Calculated properties

Formula  Space group  Case  Theory  Result  lab value
GeSSe  No. 156  -  LDA  volume 20 Å³ per atom  -
B20 CoSi  P213  -1.5% biaxial strain in the (001) plane  TPSS  theoretical band gap 0.0 eV  -
Ca3MnReS7  No. 107  -  PBEsol  theoretical band gap 0.0 eV  -
Sr2AgGaO4  No. 123  -  PET-OMAD-S (machine-learned potential)  volume 15 Å³ per atom  -
InAg2AsO4  No. 121  -  PBE  volume 17 Å³ per atom  -
ordered Ge0.25Si0.75  No. 160  at 0.5 gigapascals  PBE  lowest optical phonon at the zone centre (negative if imaginary) 93.29 cm⁻¹  -
AgInO2  R-3m  -  LDA  formation energy -1.2 eV per atom  -
LaSnAlTiO6  No. 216  uniaxial strain ε = -1% along [111]  SCAN  theoretical smallest direct gap 2.056 eV  -
ordered Ge1.5Si1.5N4  No. 146  uniaxial strain ε = +0.75% along [0001]  PBEsol  lattice constant a 9.359 Å; lattice constant c 5.798 Å; density 4.691 g/cm³; mean distance to the nearest neighbour 1.767 Å; shortest distance from Si to its first shell of neighbours 1.737 Å; longest distance from Si to its first shell of neighbours 1.786 Å  -
PbSb2O6  No. 162  at 6 gigapascals  PBE  lattice constant a 5.335 Å; lattice constant c 5.229 Å; density 7.043 g/cm³; mean distance to the nearest neighbour 2.066 Å; shortest distance from O to its first shell of neighbours 2.009 Å; longest distance from O to its first shell of neighbours 2.009 Å  PbSb2O6 (P-31m) at ambient pressure: a = 5.295, c = 5.372 Å (diffraction)
Fe2Co3Ga  No. 123  -  PBEsol  lattice constant a 2.826 Å; lattice constant c 8.378 Å; density 8.893 g/cm³; mean distance to the nearest neighbour 2.424 Å; shortest distance from Ga to its first shell of neighbours 2.473 Å; longest distance from Ga to its first shell of neighbours 2.473 Å  -
α-CsCl  -  at 0.5 gigapascals  GW (G₀W₀@LDA)  theoretical smallest direct gap 7.924 eV  CsCl (Pm-3m) at ambient pressure: band gap 8.1 eV
GeSi5N8  Pm  +1.5% biaxial strain in the (010) plane  PBEsol  energy relative to the unstrained cell 7.898 meV/atom; mean in-plane stress, positive in tension 7.761 GPa  -
PbGeMo2Te6  No. 146  (0001) biaxial strain, ε = +1%  LDA  density of states within about 0.2 eV of the Fermi level 0.575 states/eV per atom; spin polarisation near the Fermi level 48.37 %; largest spin moment on one atom 1.644 μB  -
zinc blende InN  -  -  rev-vdW-DF2  shear modulus (Hill average) 51.65 GPa; Young's modulus (Hill average) 136.0 GPa; energy relative to the wurtzite structure 7.40 meV/atom; Poisson's ratio (Hill average) 0.316; Vickers hardness (empirical estimate) 7.799 GPa; longitudinal speed of sound in a polycrystal 5.392 km/s  InN (P63mc): Vickers hardness 11.2 GPa
ordered WSe0.5Te1.5  No. 156  -  HSE06@PBE  theoretical smallest direct gap 1.292 eV  -
Co2NiSi6  Cmcm  -  PBE  density of states within about 0.4 eV of the Fermi level 0.272 states/eV per atom; energy relative to the I4/mmm order -3.220 meV/atom  -
chalcopyrite CuGaSe2  -  (001) biaxial strain, ε = +0.8%  PET-OMAD-S (machine-learned potential)  lowest optical phonon at the zone centre (negative if imaginary) 60.52 cm⁻¹  -
vacancy-ordered double perovskite Cs2TeI6  -  -  PBE  volume 49 Å³ per atom  -
scheelite-type HfGeO4  -  -  PET-MAD-S 1.6 (machine-learned potential)  volume 10 Å³ per atom  volume 10.34 Å³/atom (diffraction)
Sb2Te3  -  sheet, -1.5% biaxial strain in its plane  PBEsol  ionization potential 4.8 eV  -
Sc2Al3B3N8  No. 6  at 8 gigapascals  HSE06  theoretical band gap 3.4 eV  -
AlW  No. 65  same cell size and shape as TiW  LDA  lowest optical phonon at the zone centre (negative if imaginary) -76.57 cm⁻¹  -
CdPbS2  No. 123  at 4 gigapascals  PBE  volume 23 Å³ per atom  -